Computed values

| compound | symmetry | system | theory | remark | result | expt. |
|---|---|---|---|---|---|---|
| ordered VZr0.5Ti0.5S4 | - | two-dimensional (2D) nanosheet | PBEsol | - | density of states within about 0.2 eV of the Fermi level 0.533 states/eV per atom; spin polarisation near the Fermi level 72.28 %; largest spin moment on one atom 0.902 μB | - |
| chalcopyrite MgSiAs2 | - | - | HSE06@PBE | - | calculated smallest direct gap 1.847 eV | band gap = 1.83 eV |
| rhombohedral VAlO3 | R32, rhombohedral | - | PBEsol | - | lattice constant a 4.918 Å; lattice constant c 13.20 Å; density 4.538 g/cm³; mean distance to the nearest neighbour 1.915 Å; shortest distance from V to another atom 1.956 Å | - |
| monoclinic BiSbTe3 | C2/m, monoclinic | - | PBEsol | doubtful: it includes the strain energy of another functional's geometry | formation energy -0.11 eV per atom | - |
| tetragonal TiSe2 | P42/nmc, tetragonal | - | PBEsol | - | density of states within about 0.2 eV of the Fermi level 0.460 states/eV per atom | - |
| cubic Ni3Sb | Pm-3m, cubic | - | PBE | - | volume 13.0 Å³ per atom | Ni3Sb (Pmmn): volume = 13.02 Å³/atom (diffraction) |
| rhombohedral ordered Ge1.5Si1.5N4 | R3, rhombohedral | -2.4% axial strain in the [0001] direction | PBEsol | - | calculated smallest direct gap 3.113 eV | - |
| tetragonal Li4AsH | I41/a, tetragonal | - | PW91 | - | electron effective mass 0.32 electron masses | - |
| MgZnSc4O8 | F-43m | - | BLYP | doubtful: it includes the strain energy of another functional's geometry | formation energy -3.42 eV per atom | - |
| coesite (SiO2) | C2/c, monoclinic | (001) biaxial strain, ε = -3% | non-SCC DFTB (tight binding) | - | energy relative to the unstrained cell 11.30 meV/atom; mean in-plane stress, positive in tension -5.651 GPa | - |
| NaOH | Pbcm | - | GW (G0W0@PBE) | - | calculated band gap 6.31 eV | - |
| monoclinic ordered HfGe0.5Si1.5 | C2, monoclinic | - | SevenNet-0 (machine-learned potential) | without LO-TO splitting | highest zone-center phonon 276 cm⁻¹ | - |
| orthorhombic NbW | Cmmm, orthorhombic | -1.5% axial strain in the [010] direction | PBEsol | - | longest distance from W to its first shell of neighbours 2.798 Å; mean transverse strain 0.575 % | - |
| K2TaNbO6 | P4/mmm | - | PBEsol0 | - | calculated smallest direct gap 4.001 eV | - |
| tetragonal TlGaSb2 | P4/mmm, tetragonal | - | PBEsol | - | bulk modulus 50 GPa | - |
| bcc Ta | - | - | AM05 | - | density of states within about 0.2 eV of the Fermi level 1.344 states/eV per atom; mean Fermi velocity 5.896 10⁵ m/s | - |
| ZnO | F-43m | -1.5% biaxial strain in the (111) plane | Tersoff (force field) | - | lowest optical phonon at the zone centre (negative if imaginary) 669.1 cm⁻¹ | - |
| La2Ru6InSi3 | Pmm2 | - | PBE | - | density of states within about 0.4 eV of the Fermi level 0.809 states/eV per atom | - |
| hcp Re | - | - | r2SCAN | doubtful | mean Fermi velocity 5.302 10⁵ m/s | - |
| orthorhombic TiNb4VN6 | Pmm2, orthorhombic | - | PBEsol | - | formation energy -1.32 eV per atom | - |
| tetragonal Mg2PtZn | P4/mmm, tetragonal | - | SevenNet-l3i5 (machine-learned potential) | doubtful: it relaxed to a cell whose proportions differ from the given one's by over 8% | formation energy -0.53 eV per atom | - |
| orthorhombic Pb3Se2Te | Immm, orthorhombic | -0.8% axial strain in the [010] direction | LDA | doubtful | electron effective mass 0.13 electron masses | - |
| hexagonal InS | P-6m2, hexagonal | +3% (0001) biaxial strain, out-of-plane dimension fixed | PBE+D3(BJ) | - | lowest optical phonon at the zone centre (negative if imaginary) 20.77 cm⁻¹ | - |
| trigonal V4CN3 | P3m1, trigonal | -2.25% axial strain in the [11-20] direction | MACE-MPA-0 (machine-learned potential) | doubtful: it relaxed to a cell whose proportions differ from the given one's by over 8% | volume 10.7 Å³ per atom | - |
| Na6PbWO8 | P2 | - | PBEsol | - | mean distance from the Pb site to its 6 nearest neighbours 2.223 Å | - |
| MgAgSb | F-43m | +2.4% biaxial strain in the (001) plane, other dimensions held | PBE | - | density of states within about 0.2 eV of the Fermi level 0.177 states/eV per atom; mean Fermi velocity 7.087 10⁵ m/s | - |
| hexagonal In2BN3 | P63mc, hexagonal | - | PBE | - | electron effective mass 0.06 electron masses | - |
| tetragonal VTaO4 | P-4m2, tetragonal | - | PBEsol | without LO-TO splitting | highest zone-center phonon 695 cm⁻¹ | - |
| tetragonal SrTiO3 | I4/mcm, tetragonal | -1.5% axial strain in the [001] direction | PBEsol | doubtful | hole mass (harmonic mean over directions) 1.347 m_e | - |
| 4H-SiC | P63mc, hexagonal | input structure in space group P63mc | r2SCAN | - | energy relative to the Cm structure -302.5 meV/atom | - |
| rhombohedral ordered Na0.5Li0.5NbO3 | R3, rhombohedral | (11-20) biaxial strain, ε = -2% | PET-OMat-S (machine-learned potential) | - | energy relative to the unstrained cell 5.886 meV/atom; mean in-plane stress, positive in tension -4.078 GPa | - |
| cubic Zr3Ag | Pm-3m, cubic | - | PET-OMat-S (machine-learned potential) | without LO-TO splitting | highest zone-center phonon 185 cm⁻¹ | - |